Task: estimate the hybrid DFT (HSE06) result for Ga4InP2As3 (Imm2, #44) (biaxially strained by -1.5% in the (001) plane).
Answer: calculated minimum direct energy gap 1.526 eV, energy difference ΔE with respect to the unstrained lattice 4.106 meV per atom and mean in-plane stress σ_∥ (positive = tensile) -1.942 GPa

Q: What does hybrid DFT (HSE06) give for TlScSe2 (R-3m, #166)?
A: The calculated minimum direct energy gap is 2.015 eV.

Q: What does B1WC give for La4SiGeBr4 (P2/m, #10)?
A: The calculated minimum direct energy gap is 0.965 eV.

Q: What does SCAN+rVV10 give for PbGeBr4 (P2/m)?
A: The calculated minimum direct energy gap is 2.514 eV.

Q: What does RS-DDH give for Sr2TaNO3 (Immm) (+3% biaxial strain in the (001) plane)?
A: The calculated minimum direct energy gap is 1.863 eV.

Task: estimate the HSE12s result for In3AlRh2Co2Fe4Hf4 (Fmm2, #42) (remark: doubtful).
Answer: calculated minimum direct energy gap 0.987 eV

Task: estimate the hybrid DFT (HSE06) result for Cs2KYBr6 (Fm-3m).
Answer: calculated minimum direct energy gap 5.465 eV

Task: estimate the LAK result for Li2Ti7Nb6O30 (P3) (-3% uniaxial strain along [1-100]).
Answer: calculated minimum direct energy gap 3.109 eV

Task: estimate the DFT (r2SCAN) result for In2YbO4 (C2/m, #12) ([0001], [1-100] shear strain component = +3%) (remark: 4f levels left out).
Answer: calculated minimum direct energy gap 0.999 eV

Task: estimate the GW (G₀W₀@PBE) result for SnNiZr half-Heusler.
Answer: calculated minimum direct energy gap 1.623 eV
In the lab, SnNiZr (F-43m) shows a smallest direct gap of 1.0 eV (half-Heusler, single crystal, optical reflectivity with Kramers-Kronig analysis).

Task: estimate the HSE06+D3(BJ) result for C4H8N10O8 (P-1, #2) (under an applied pressure of 2 GPa) (remark: doubtful: the cell isn't fully relaxed).
Answer: calculated minimum direct energy gap 3.884 eV and directionally averaged hole effective mass (harmonic mean) 5.861 m_0

Q: What does hybrid DFT (HSE06) give for Cd2Mg2Cs4Sb3P (Fmm2, #42) (under an applied pressure of 1.5 GPa)?
A: The calculated minimum direct energy gap is 0.976 eV.

Task: estimate the hybrid DFT (HSE06) result for HfSrSe3 (Cmcm, #63).
Answer: calculated minimum direct energy gap 1.145 eV

Task: estimate the hybrid DFT (HSE06) result for Pb5SO8 (P21/c) (+1% biaxial strain in the (001) plane).
Answer: calculated minimum direct energy gap 3.376 eV

Task: estimate the r²SCANh+SOC result for GeH2Br2 (C2/m, #12).
Answer: calculated minimum direct energy gap 3.485 eV

Q: What does HSE06@PBE give for Sn2PbBaO6 (Pmm2, #25) (biaxially strained by -4.5% in the (010) plane)?
A: The calculated minimum direct energy gap is 4.169 eV.

Q: What does B3LYP give for Ca2GeS4 (P21/m, #11)?
A: The calculated minimum direct energy gap is 3.697 eV.

Task: estimate the hybrid DFT (HSE06) result for BF2 (P21/c, #14).
Answer: calculated minimum direct energy gap 6.801 eV and median energy of optical transitions 15.84 eV

Task: estimate the hybrid DFT (HSE06) result for Cd6S2Se3Te (Cm) (+1.6% biaxial strain in the (001) plane).
Answer: calculated minimum direct energy gap 1.272 eV, energy difference ΔE with respect to the unstrained lattice 2.839 meV per atom and mean in-plane stress σ_∥ (positive = tensile) 0.984 GPa

Task: estimate the DD-RSH-CAM result for CdB2O4 (I4/m, #87) (-3.6% [001] uniaxial strain, lateral dimensions fixed).
Answer: calculated minimum direct energy gap 7.023 eV

Task: estimate the HSE06@PBE result for GaInSSe (Pmn21, #31) (biaxially strained by +2% in the (001) plane).
Answer: calculated minimum direct energy gap 2.179 eV

Task: estimate the N12 result for PbCd2Te3 (P3m1).
Answer: calculated minimum direct energy gap 0.949 eV

Task: estimate the TM result for tetragonal NbYO4 (I41/a, #88) (under an applied pressure of 3 GPa).
Answer: calculated minimum direct energy gap 4.165 eV
As measured, NbYO4 (monoclinic fergusonite, C2/c) at ambient pressure has a band gap of 4.56 eV (powder, 300 K, diffuse reflectance).

Q: What does revPBE0 give for Ba3AsClBr2 (P4/mmm, #123) (lattice parameters set to Sr3AsClBr2 values)?
A: The calculated minimum direct energy gap is 1.822 eV.

Q: What does SOGGA give for Pb3SeTe2 (P-3m1)?
A: The calculated minimum direct energy gap is 0.419 eV.

Q: What does r²SCAN+D3(BJ) give for InGa5Te3Se3 (Cm) (at 0.5 GPa)?
A: The calculated minimum direct energy gap is 1.289 eV.

Task: estimate the DFT (r2SCAN) result for PbRbCl3 (R-3, #148) (+1.6% equibiaxial strain in (11-20), other strain components zero).
Answer: calculated minimum direct energy gap 4.220 eV

Task: estimate the vdW-DF-cx result for scheelite VLuO4 (uniaxial strain ε = +2.4% along [100]).
Answer: calculated minimum direct energy gap 2.484 eV
When VLuO4 (I41/amd) is measured, the optical gap is 3.76 eV (at an unstated temperature, by optical absorption, on a single crystal).

Task: estimate the r²SCANh result for AlGa3PAs3 (Pmm2, #25).
Answer: calculated minimum direct energy gap 2.012 eV

Q: What does DFT (LDA) give for SnAl4SiTe2 (I-4, #82)?
A: The calculated minimum direct energy gap is 0.944 eV.

Task: estimate the GW (G₀W₀@r²SCAN) result for AuRbF6 (R-3, #148).
Answer: calculated minimum direct energy gap 6.682 eV

Task: estimate the HSE06+D3(BJ) result for NbS2H (R3m).
Answer: calculated minimum direct energy gap 2.614 eV, directionally averaged hole effective mass (harmonic mean) 1.054 m_0, G_H 50.71 GPa, Hill-averaged Young's modulus 123.7 GPa, single-crystal elastic constant C11 271.6 GPa and single-crystal elastic constant C12 79.33 GPa